Calculated properties

Crystal & Space group & Theory & Calculated band gap [eV] & measured \\
\hline
Ca6N2Te3 & R-3c & DD-r²SCANH with spin-orbit coupling & 3.3 & - \\
SnWO4 & Pnna & HSE06 hybrid DFT & 2.1 & band gap = 1.7 eV (α, orthorhombic) \\
Li3ScTi4Co2Ni3Ge5 & P1 & HSE06 hybrid DFT & 1.2 & - \\
PbSe4 & P2_12_12_1 & evGW0 & 1.8 & - \\
BeP & Pbca & r²SCANh & 1.2 & - \\
PdAl2O4 (palladium aluminate) & I-42d & HSE06 hybrid DFT & 2.8 & - \\
Na2S5 (sodium pentasulfide) & Pnma & r²SCAN+rVV10 & 2.0 & - \\
As2S3 & P63 & HSE06 hybrid DFT & 2.2 & As2S3 (amorphous): optical gap = 2.32 eV (298 K, Tauc gap) \\
Na3Ba2NbP4 & Cmc2_1 & HSE06 hybrid DFT & 1.6 & - \\
Be6RuO8 & P-42m & HSE06 hybrid DFT & 2.6 & - \\
CsFe2As2 & I4/mmm & r2SCAN meta-GGA & 0.2 & band gap = 0 eV (a metal, no gap) \\
α-PbO2-type SnO2 & Pbcn & G0W0 with spin-orbit coupling & 3.6 & SnO2 (Pbcn): band gap = 3.74 eV (film, optical transmission) \\
Bi3SbS6 & R3 & HSE06 hybrid DFT & 1.4 & - \\
PaOs2 & Fd-3m & r2SCAN meta-GGA & 0.0 & - \\
HfNbONS2 & P21 & G0W0 with spin-orbit coupling & 2.3 & - \\
NbSb3O7 & P-1 & r²SCANh & 3.3 & - \\